First-principles data

GGA-PBE run on cubic SrRuO3 (Pm-3m), at 3 GPa (remark: not the ground state) finished: volume = 12 Å³ per atom [observed: SrRuO3 (Pnma) at ambient pressure: volume 12.08 Å³/atom (diffraction)]
GGA-PBEsol run on Pb2NbTiO6 (P4/mmm) finished: volume = 13 Å³ per atom
PBEsol+D3 run on NaNO2 (Imm2) finished: volume = 13 Å³ per atom [observed: volume 13.83 Å³/atom (diffraction)]
PET-OMAD-S (machine-learned potential) run on Pt3Hg (Pm-3m) finished: volume = 16 Å³ per atom
SevenNet-l3i5+D3(BJ) (machine-learned potential) run on SrAl6ZrO12 (C2), -2% biaxial strain in the (100) plane finished: volume = 12 Å³ per atom
GFN1-xTB (tight binding) run on Mo6PbSe4S4 (P-1), +1% biaxial strain in the (001) plane finished: volume = 21 Å³ per atom
GGA-PBE run on AuAlSb4O12 (P2/m), -0.8% biaxial strain in the (010) plane finished: volume = 12 Å³ per atom
PBE+D3(BJ) run on Ta2Mo2S7Se (P3m1), +0.75% biaxial strain in the (0001) plane finished: volume = 19 Å³ per atom